DFT results

We ran r2SCAN meta-GGA on NbRuRhGa [P4mm, tetragonal] and found that its volume is 14.7 A^3/atom.
When zinc-blende GaP ((001) biaxial strain, ε = -0.8%) is calculated with PET-OMAD-S (machine-learned potential), the volume is 19.9 A^3/atom. When unstrained GaP (F-43m) is measured, the volume is 20.24 Å³/atom (diffraction).
When alpha-Sn is calculated with GFN1-xTB (tight binding), the volume is 34.4 A^3/atom. Measurements on Sn (Fd-3m) find a volume of 34.19 Å³/atom (diffraction).
We ran DFT (PBEsol) on beta-Li3Sb (uniaxial [110] strain of +1.6%) and found that its volume is 17.2 A^3/atom. Experimentally, unstrained Li3Sb (Fm-3m) has a volume of 17.64 Å³/atom (diffraction).
We ran PBE+D3(BJ) on 3C-SiC [F-43m, cubic] (+1% (001) biaxial strain, out-of-plane dimension fixed) and found that its directionally averaged hole effective mass (harmonic mean) is 0.496 m₀, its strain energy is 3.338 meV atom⁻¹ and its avg. in-plane stress (+ = tension) is 5.107 GPa. In experiments on unstrained SiC (3C, F-43m), the hole mass is 0.45 m_e.
We ran DFT-LDA on HfCo2Si2 [I4/mmm] and found that its D(E) averaged from about 0.2 eV below to about 0.2 eV above EF is 0.485 states/eV per atom.
We ran DFT (PBEsol) on Cd2MgS3 [P3m1, trigonal] and found that its mass density is 3.976 g cm⁻³, its ⟨dNN⟩ is 2.484 Å, its unit-cell parameter a is 4.086 Å, its cell parameter along the c axis is 9.974 Å and its mean distance between the magnesium site and the 4 closest atoms is 2.462 Å.
When Mo2AsP [P-6m2, hexagonal] is calculated with WC, the D(E) averaged from about 0.2 eV below to about 0.2 eV above EF is 0.431 states/eV per atom and the mean Fermi speed is 5.696 10⁵ m/s.
When rock-salt MgS [Fm-3m, cubic] (under +1.5% shear between [110] and [001]) is calculated with HSE06@PBE, the calculated bandgap energy is 3.83 eV.
We ran DFT (PBEsol) on AuCu2In [P3m1] (on the lattice of AuAg2In) and found that its D(E) averaged from about 0.2 eV below to about 0.2 eV above EF is 0.302 states/eV per atom, its direction-averaged ωp is 6.760 eV, its Drude plasma frequency for light polarized in the basal plane is 6.872 eV, its Drude plasma energy ħω_p along the c axis is 6.529 eV, its orientation-averaged ρλ product is 11.16 10⁻¹⁶ Ω m² and its basal-plane ρλ is 10.44 10⁻¹⁶ Ω m².
We ran DFT (PBEsol) on zinc-blende BP [F-43m] (-1.5% biaxial strain in the (001) plane) and found that its volume is 11.3 A^3/atom. Experimentally, unstrained BP (F-43m) has a volume of 11.68 Å³/atom (diffraction).
We ran r2SCAN meta-GGA on CoNiSi4 [R-3m, rhombohedral] and found that its volume is 12.6 A^3/atom.
When zinc-blende AlP (uniaxial [001] strain of +2%) is calculated with GW (G0W0@LDA), the calculated Eg (direct) is 3.867 eV. Experiment gives unstrained AlP (cubic, F-43m) a smallest direct gap of 3.6 eV (4.2 K, at Γ point).
When B2 PdCu ((001) biaxial strain, ε = -2.4%) is calculated with SevenNet-0 (machine-learned potential), the strain energy is -1.257 meV atom⁻¹ and the avg. in-plane stress (+ = tension) is 0.603 GPa.
When NbTi3N4 [P4/mmm, tetragonal] is calculated with PET-MAD-S 1.6 (machine-learned potential) (remark: without LO-TO splitting), the maximum zone-center phonon frequency (no LO-TO splitting) is 553 1/cm.
When bcc V is calculated with MS2, the bulk modulus K is 216 GPa. In the lab, it shows a bulk modulus of 155.57 GPa (cubic, 298 K).